DFT results

Q: What does r²SCAN give for the RhSm (211) surface in Pm-3m?
A: The work function is 3.00 eV.

Task: estimate the r²SCAN result for the (100) surface of Hf2TaGe2 in P4/mbm.
Answer: work function 4.01 eV

Task: estimate the r²SCAN+rVV10 result for the GaNiSn (110) surface in F-43m (nonmagnetic calculation).
Answer: work function 4.68 eV

Q: What does r²SCAN give for the (112) surface of HfMoN2 in Pnma?
A: The work function is 4.14 eV.

Task: estimate the r²SCAN result for the BSi3Zr5 (10-11) surface in P63/mcm.
Answer: work function 3.20 eV

Task: estimate the r²SCAN result for the (110) surface of Sc2OsRh in Fm-3m.
Answer: work function 4.14 eV

Task: estimate the r²SCAN+rVV10 result for the Lu (20-21) surface in P63/mmc.
Answer: work function 3.48 eV
In the lab, Lu (P63/mmc) shows a work function of 3.3 eV (experimental value quoted from Michaelson's 1977 compilation).

Q: What does r²SCAN give for the AuIn3Pd5 (11-22) surface in P63/mcm?
A: The work function is 4.51 eV.

Task: estimate the PBEsol result for the Cr3NRh (111) surface in Pm-3m.
Answer: work function 5.09 eV

Task: estimate the r²SCAN result for the B3Os2 (10-12) surface in P63/mmc.
Answer: work function 5.16 eV

Q: What does vdW-DF3-opt2 give for the (150) surface of YAlC in Cmcm?
A: The work function is 3.65 eV.

Q: What does r²SCAN give for the FeB-type PtY (101) surface in Pnma?
A: The work function is 2.69 eV.

Q: What does r²SCAN give for the OZr2 (101) surface in Pbcn?
A: The work function is 3.11 eV.

Q: What does r²SCAN give for the Al4Ta2Zr (100) surface in I4/mmm?
A: The work function is 4.43 eV.

Task: estimate the r²SCAN+rVV10 result for the SbTeU (001) surface in P4/nmm.
Answer: work function 4.78 eV

Task: estimate the r²SCAN result for the Ca3Ga2Pt2 (110) surface in Pbcm.
Answer: work function 3.14 eV

Task: estimate the r²SCAN result for the (110) surface of D022 VNi3 in I4/mmm (no spin).
Answer: work function 4.65 eV

Q: What does r²SCAN+rVV10 give for the (10-17) surface of NiB4 in R-3m (no spin)?
A: The work function is 5.51 eV.

Task: estimate the r²SCAN result for the GeTiZn2 (221) surface in P4/mmm.
Answer: work function 4.25 eV

Task: estimate the r²SCAN result for the O5W2 (100) surface in Cmmm.
Answer: work function 4.20 eV

Task: estimate the LDA result for the (011) surface of Y2Ir2Al in Immm.
Answer: work function 3.73 eV

Task: estimate the r²SCAN result for the hcp Co (0001) surface in P63/mmc (nonmagnetic calculation).
Answer: work function 5.29 eV
In experiments on it, the work function is 5.2 eV (single crystal, (0001) face, angle-resolved photoemission).

Q: What does r²SCAN give for the FeGdNi4 (041) surface in Cmmm?
A: The work function is 3.86 eV.

Task: estimate the r²SCAN result for the Co2InSn (210) surface in Fm-3m.
Answer: work function 4.34 eV